Q: What does vdW-DF-C09 give for In2GaAlSb4 (space group Amm2, no. 38)?
A: The cell volume per atom is 32.2 Å^3/atom.

Q: What does DFT-r2SCAN give for FeBi2PbO6 (space group R3, no. 146) (R3 configuration, 42% heteroatomic pairs)?
A: The cell volume per atom is 14.2 Å^3/atom.

Task: estimate the DFT-PBEsol result for Sr2Ti2Sb2OF2 (space group I4/mmm, no. 139).
Answer: cell volume per atom 19.1 Å^3/atom

Q: What does MACE-MPA-0 (machine-learned potential) give for Sc4Ga2O (space group I4/mmm, no. 139)?
A: The cell volume per atom is 18.5 Å^3/atom.

Task: estimate the PET-OMat-S (machine-learned potential) result for CaCuZn2Se4 (space group I-42m, no. 121).
Answer: cell volume per atom 25.6 Å^3/atom

Task: estimate the MACE-MPA-0 (machine-learned potential) result for Rb2Li4UO6 (space group P-3m1, no. 164).
Answer: cell volume per atom 14.7 Å^3/atom

Q: What does DFT-r2SCAN give for Ga6AlNSb6 (space group Imm2)?
A: The cell volume per atom is 25.6 Å^3/atom.

Task: estimate the DFT-r2SCAN result for CsCrTe2 (space group R3m, no. 160) (ε_biax = +0.5% in the (0001) plane).
Answer: cell volume per atom 33.2 Å^3/atom

Task: estimate the DFT-r2SCAN result for CoSnF6 (space group I4/m, no. 87) (moments aligned ferromagnetically).
Answer: cell volume per atom 15.0 Å^3/atom
As measured, CoSnF6 (R-3) has a volume of 13.65 Å³/atom (diffraction).

Q: What does PET-OMat-S (machine-learned potential) give for HfNb2P (space group Cmcm, no. 63) (ε_biax = +3% in the (001) plane)?
A: The cell volume per atom is 18.2 Å^3/atom.

Q: What does DFT-HSE06 give for Fe6BSi2 (space group P-62m, no. 189) (ε_biax = -1.5% in the (0001) plane)?
A: The cell volume per atom is 10.9 Å^3/atom.

Task: estimate the DFT-PBEsol result for Ba2ScTaO6 (space group P4/mmm, no. 123).
Answer: cell volume per atom 13.8 Å^3/atom

Task: estimate the BLYP result for TaCoNiAl (space group F-43m, no. 216).
Answer: cell volume per atom 13.7 Å^3/atom

Task: estimate the optPBE-vdW result for BrI (space group Cmcm, no. 63) (ε_biax = -1% in the (001) plane) (remark: doubtful: it relaxed to a cell whose proportions differ from the given one's by over 8%).
Answer: cell volume per atom 38.8 Å^3/atom

Task: estimate the DFT-HSE06 result for U2W (space group I4/mmm, no. 139).
Answer: cell volume per atom 18.6 Å^3/atom

Task: estimate the DFT-PBEsol result for MnSnF6 (space group P-1, no. 2).
Answer: cell volume per atom 15.4 Å^3/atom
In the lab, MnSnF6 (R-3) shows a volume of 14.93 Å³/atom (diffraction).